compound  space group  case  observed  theory  remark  result
Sc₂PdNi₃Al₂  P3m1, No. 156  -  -  PET-OMat-S (machine-learned potential)  -  energy of formation -0.67 eV/atom
CoLi₇  Fm3̄m, No. 225  -  -  HSE06  not the ground state; doubtful  bulk modulus 18 GPa
Mn₃Ni₂IrSi₆  C2/m, No. 12  -  -  SevenNet-0 (machine-learned potential)  -  bulk modulus 183 GPa
SiC₂N₄  Pn3̄m, No. 224  +3.6% equibiaxial strain in (111), other strain components zero  -  PBEsol  -  median energy of the optical transitions 5.712 eV; energy relative to the unstrained cell 35.50 meV/atom; mean in-plane stress, positive in tension 7.245 GPa
TiPt₇  I4/mmm, No. 139  under biaxial strain of +1% in the (001) plane  -  EAM (force field)  -  volume 15.3 Å³/atom
Mg₂SiTe₄  I4̄2m, No. 121  -  -  WC  -  energy of formation -0.43 eV/atom
Cd₃Pb₅O₈  Cm, No. 8  fixed Sr₃Pb₅O₈ cell  -  GW (G0W0 from r²SCAN)  -  calculated smallest direct gap 2.504 eV
KHSe  P2₁/m, No. 11  -  -  AFQMC  -  cohesive energy 2.760 eV/atom
Au₃Ag  Pmm2, No. 25  -  -  PBEsol+SOC  -  calculated band gap 0.00 eV
Cl  Pbca, No. 61  pressurized to 2 GPa  Cl (Cmce) at ambient pressure: volume 28.86 Å³/atom (113 K, diffraction)  r²SCAN+D3(BJ)  -  volume 23.7 Å³/atom
TaAg₆Al₅  Cmmm, No. 65  -  -  PBEsol  -  density of states within about 0.4 eV of the Fermi level 0.397 states/eV per atom
In₃Au₂Co₂Sb₃  P3m1, No. 156  -  -  HSE06  -  energy of formation 0.02 eV/atom
ZrPtSe₂Te₂  P3̄m1, No. 164  -  -  r²SCAN+D3(BJ)  -  lattice constant a 3.888 Å; lattice constant c 12.01 Å; density 7.385 g/cm³; mean distance to the nearest neighbour 2.691 Å
KNiCl₃  Pm3̄m, No. 221  fixed KHgCl₃ cell  -  r2SCAN  -  Poisson's ratio (Hill average) 0.149; longitudinal speed of sound in a polycrystal 3.071 km/s; transverse speed of sound in a polycrystal 1.972 km/s; elastic Debye temperature 209.3 K
Sn₂MoSe₂Te₄  P3m1, No. 156  -  -  r²SCAN+rVV10  -  density of states within about 0.2 eV of the Fermi level 0.366 states/eV per atom
Cd₃S₂Te  Cm, No. 8  under biaxial strain of +1.5% in the (001) plane  -  GW (G0W0 from PBEsol)  -  calculated band gap 1.06 eV